compound	symmetry	functional	remark	result	experiment
orthorhombic Rb$_2$CuVS$_4$	Fddd, No. 70	PBE	-	lattice parameter along the a axis 5.453 Å; cell parameter along the b axis 13.671 Å; c-axis length 24.019 Å	a = 5.448, b = 13.31, c = 23.431 Å (293 K, diffraction, on the paper's own axes)
covellite CuS	-	PBEsol	-	lattice parameter along the a axis 3.743 Å; c-axis length 16.206 Å	a = 3.796, c = 16.36 Å (covellite)
Th3P4-type La$_3$S$_4$	-	r2SCAN	-	lattice parameter along the a axis 8.757 Å	a = 8.748 Å (Th3P4 type)
HfMo2	Fd-3m	rVV10	-	lattice parameter along the a axis 7.620 Å	a = 7.555 Å (η, MgCu2 type)
B19 TiPt	Pmma, No. 51	vdW-DF3-opt2	-	lattice parameter along the a axis 4.601 Å; cell parameter along the b axis 2.755 Å; c-axis length 4.843 Å	a = 4.592, b = 2.761, c = 4.838 Å (powder, on the paper's own axes)
monoclinic Sr$_2$YbNbO$_6$	P2$_1$/c, No. 14	revPBE+D3	-	lattice parameter along the a axis 5.797 Å; cell parameter along the b axis 5.848 Å; c-axis length 10.028 Å; interaxial angle β 125.09 degrees	a = 5.79, b = 5.817 Å (295 K, neutron powder diffraction, on the paper's own axes)
orthorhombic LuCoC$_2$	Amm2, No. 38	vdW-DF3-opt2	-	lattice parameter along the a axis 3.411 Å; cell parameter along the b axis 4.457 Å; c-axis length 5.917 Å	a = 3.421, b = 4.488, c = 5.989 Å (295 K, powder X-ray diffraction, on the paper's own axes)
Cs2SnP2Se6	P21/c	RPBE	it relaxed far from the starting structure	lattice parameter along the a axis 10.923 Å; cell parameter along the b axis 14.214 Å; c-axis length 11.715 Å; interaxial angle β 95.57 degrees	-